Calculated properties

crystal, symmetry, case, observed, theory, remark, result
GaAlP2, P3m1, -, -, DFT (PBE), -, lattice constant a 3.884 Å; lattice constant c 6.389 Å; density 3.157 g/cm³; mean distance to the nearest neighbour 2.381 Å; shortest distance between two atoms 2.378 Å
cubic Ti3Co, Pm-3m, -, -, MEAM (force field), doubtful: the cell and its end members may not have kept one structure, energy of mixing from Ti and Co in the Fm-3m structure -134.5 meV/atom
tetragonal TiNb(110) slab, I4_1/amd, 4.6-Å-thick slab, -, DFT (PBEsol), -, density of states within about 0.2 eV of the Fermi level 1.407 states/eV per atom
Rh (elemental rhodium), -, "(110) surface plane, 6.7-Å-thick slab", work function 4.8 eV ((110) face), DFT-LDA, -, work function 4.89 eV
orthorhombic MnFe2Co2Ni7, Pmmm, -, -, r2SCAN meta-GGA, -, density of states within about 0.4 eV of the Fermi level 0.573 states/eV per atom; spin polarisation near the Fermi level -47.53 %; largest spin moment on one atom 3.547 μB
NiAl2, -, "(001)-oriented slab, ~12 Å slab cut parallel to {001} of the tetragonal parent structure, with In occupying the outermost Al sites", -, DFT (PBE), -, work function 4.49 eV
hexagonal Sr4PtAu3As4, P6_3/mmc, "neutral strontium interstitial (Sr(i)), supercell size: 24 atoms, reference: pure elements", -, DFT (PBE), doubtful, formation energy 2.72 eV
tetragonal MgTiCu2(110) slab, P4/mmm, 6.6-Å-thick slab, -, DFT (PBE), -, work function 4.00 eV